simple cubic germanium in Pm-3m, neutral O interstitial (O_i), supercell size: 32 atoms
functional: GFN1-xTB (tight binding)
density of electronic states g(E) within roughly 0.4 eV on either side of the Fermi level: 0.508 states/eV per atom

PdTiSi2 in P21/m
functional: AM05
density of electronic states g(E) within roughly 0.2 eV on either side of the Fermi level: 0.343 states/eV per atom

GaAlO3 in R3c, (11-20) surface, 9.8 Å film
functional: DFT-PBEsol
EA: 4.84 eV

Fe2Sr3O5Br2 in I4/mmm
functional: r2SCAN+rVV10
remark: not the ground state
density of electronic states g(E) within roughly 0.4 eV on either side of the Fermi level: 0.163 states/eV per atom
spin polarisation near the Fermi level: -52.83 %
maximum local spin moment: 3.610 μ_B
lab value: ordered moment = 4.07 μB (for Fe, at 2 K, by neutron diffraction, on a powder)

thorium tritelluride in P21/m, two-dimensional crystal, 1-layer
functional: rVV10
heat of formation: -0.86 eV atom⁻¹

K2ZnCdO3 in P21
functional: PBE+D3(BJ)
directionally averaged hole effective mass (harmonic mean): 0.751 mₑ
ΔH_mix relative to K2Cd2O3 (P21/c) and K2Zn2O3 (P21/c): -2.296 meV atom⁻¹

GaSr6N5 in P63/mcm, neutral Sr vacancy defect (VSr), supercell size: 24 atoms
functional: DFT-HSE06
computed energy of the lowest unoccupied state relative to the highest occupied state: 0.817 eV
net spin magnetization integrated over the cell: 2 μ_B
maximum local spin moment: 0.568 μ_B

W in Im-3m
functional: vdW-DF-cx
computed band gap: 0.00 eV
lab value: band gap = 0 eV (a metal, no gap)

BaSrNb2O6 in Fm-3m, neutral O interstitial, 30-atom cell, from the pure elements
functional: MACE-MPA-0 (machine-learned potential)
E_form: -1.93 eV

niccolite (nickel monoarsenide), (11-20) slab, 5.4 Å thick layer
functional: PET-OMat-S (machine-learned potential)
specific surface energy: 0.99 J m-2

B2PN in P-4m2
functional: DFT-PBEsol
remark: doubtful: it includes the strain energy of another functional's geometry
ΔH_mix relative to BN (F-43m) and BP (F-43m): 530.0 meV atom⁻¹

Ta2Na3SbO9 in P-3m1
functional: DFT (LDA)
heat of formation: -2.62 eV atom⁻¹